First-principles data

formula; space group; system; functional; remark; magnetic moment [μ_B/atom]; measured
hexagonal VSSe; No. 187; biaxial ε_∥ = +1%, (0001) plane; PBE; -; 0.24; -
hexagonal manganese zinc cobalt germanide Mn2ZnCoGe2; No. 187; -; PBEsol; -; 0.91; -
cubic zirconium manganese carbide Zr4Mn2C; No. 227; -; PBE; -; 0.46; -
B20 MnSi; No. 198; uniaxial ε_[110] = +2.4%, ε_⊥ = 0; LDA; -; 0.50; unstrained MnSi (cubic B20, P213): saturation moment per atom = 0.2 μB (single crystal, SQUID magnetometry)
trirutile CoTa2O6; -; +1.5% [100] uniaxial strain; SCAN; -; 0.33; -
tetragonal manganese arsenide Mn2As; No. 129; -; LAK; -; 0.00; -
HfNbV2O8; C2/m; spins ferromagnetic; MS2; -; 0.25; -
kappa-Hf9W4Co; -; -; PBE; -; 0.00; -
monoclinic chromium ruthenium arsenide Cr3RuAs4; No. 10; -; PBE; -; 1.04; -
Co3Au3Sn2; P-6m2; +1.5% biaxial strain in the (0001) plane; PW91; -; 0.42; -
Mn2SeTe; R3m; spins alternating (10-10) planes; HSEsol; -; 0.00; -
rhombohedral RuCo intermetallic; No. 166; -; PBEsol; doubtful; 0.66; -
monoclinic scandium iron nickel oxide Sc2FeNiO6; No. 14; -; PBE+U; -; 0.00; -
trigonal sodium cobalt aluminum fluoride NaCoAlF6; No. 150; -; r²SCAN; -; 0.33; -
trigonal VMoSSeTe2; No. 156; under an applied pressure of 1.5 GPa; PBE+D3(BJ); -; 0.13; -
cubic RuRh intermetallic; No. 221; -; SCAN; doubtful; 1.12; -